Computed values

Calculations on BiSnCu [P-43m] with PET-OMat-S (machine-learned potential) yield a polycrystalline P-wave velocity of 2.786 km s⁻¹, a polycrystalline shear wave velocity of 1.035 km s⁻¹ and a Debye temperature derived from elastic moduli of 119.7 K. With PET-OMat-S (machine-learned potential), we obtain for RuMoNb2 [Fm-3m] a polycrystalline P-wave velocity of 5.998 km s⁻¹, a polycrystalline shear wave velocity of 3.090 km s⁻¹ and a Debye temperature derived from elastic moduli of 405.1 K. With PET-MAD-S 1.6 (machine-learned potential), we obtain for PbCd3Te4 [Pm-3m] a polycrystalline P-wave velocity of 3.274 km s⁻¹, a polycrystalline shear wave velocity of 1.824 km s⁻¹ and a Debye temperature derived from elastic moduli of 194.7 K. With DFT-PBEsol, we obtain for Cd2Cu2Ba2Te5 [P1] (P1-ordered, unlike-pair fraction 59%) a polycrystalline P-wave velocity of 2.821 km s⁻¹, a polycrystalline shear wave velocity of 1.435 km s⁻¹ and a Debye temperature derived from elastic moduli of 153.5 K. With SevenNet-0 (machine-learned potential), we obtain for TGG (Ga5Tb3O12) a polycrystalline P-wave velocity of 6.016 km s⁻¹, a polycrystalline shear wave velocity of 3.253 km s⁻¹ and a Debye temperature derived from elastic moduli of 471.6 K. Calculations on AgFr2Cl6 [Fm-3m] with PET-MAD-S 1.6 (machine-learned potential) yield a polycrystalline P-wave velocity of 2.769 km s⁻¹, a polycrystalline shear wave velocity of 1.264 km s⁻¹ and a Debye temperature derived from elastic moduli of 136.3 K. Calculations on Pb3GeO [Pm-3m] with MACE-MPA-0 (machine-learned potential) yield a polycrystalline P-wave velocity of 3.123 km s⁻¹, a polycrystalline shear wave velocity of 1.297 km s⁻¹ and a Debye temperature derived from elastic moduli of 149.1 K. With DFT-PBEsol, we obtain for Y4P3Bi [Pm-3m] a polycrystalline P-wave velocity of 5.174 km s⁻¹, a polycrystalline shear wave velocity of 3.046 km s⁻¹ and a Debye temperature derived from elastic moduli of 348.0 K. With PET-OMat-S (machine-learned potential), we obtain for Ni4ErMg [F-43m] a polycrystalline P-wave velocity of 5.019 km s⁻¹, a polycrystalline shear wave velocity of 2.726 km s⁻¹ and a Debye temperature derived from elastic moduli of 375.8 K. With DFT-PBEsol, we obtain for Cu3Au-type SnPd3 a polycrystalline P-wave velocity of 4.814 km s⁻¹, a polycrystalline shear wave velocity of 2.408 km s⁻¹ and a Debye temperature derived from elastic moduli of 321.1 K. Calculations on NiCo7 [Fm-3m] with SevenNet-0 (machine-learned potential) yield a polycrystalline P-wave velocity of 5.032 km s⁻¹, a polycrystalline shear wave velocity of 2.525 km s⁻¹ and a Debye temperature derived from elastic moduli of 379.6 K. With PET-OMat-S (machine-learned potential), we obtain for Hf2Co6C [Fm-3m] a polycrystalline P-wave velocity of 5.484 km s⁻¹, a polycrystalline shear wave velocity of 3.003 km s⁻¹ and a Debye temperature derived from elastic moduli of 440.1 K. Calculations on CoPdHf [I4mm] with DFT-PBEsol yield a polycrystalline P-wave velocity of 4.307 km s⁻¹, a polycrystalline shear wave velocity of 1.931 km s⁻¹ and a Debye temperature derived from elastic moduli of 262.3 K. When SrMoO3 (Pm-3m) is measured, the Debye temperature is 510 K (polycrystal, 89% dense, from elastic constants, ultrasonic pulse-echo sound speeds). Calculations on cubic SrMoO3 [Pm-3m] with PET-MAD-S 1.6 (machine-learned potential) yield a polycrystalline P-wave velocity of 6.697 km s⁻¹, a polycrystalline shear wave velocity of 3.545 km s⁻¹ and a Debye temperature derived from elastic moduli of 508.1 K. Calculations on IrMnHfGe [F-43m] with vdW-DF3-opt1 yield a polycrystalline P-wave velocity of 4.688 km s⁻¹, a polycrystalline shear wave velocity of 2.245 km s⁻¹ and a Debye temperature derived from elastic moduli of 308.0 K. Calculations on Si3P4 [P-43m] (on the lattice of Si3As4) with PET-OMat-S (machine-learned potential) yield a polycrystalline P-wave velocity of 6.163 km s⁻¹, a polycrystalline shear wave velocity of 4.090 km s⁻¹ and a Debye temperature derived from elastic moduli of 474.7 K.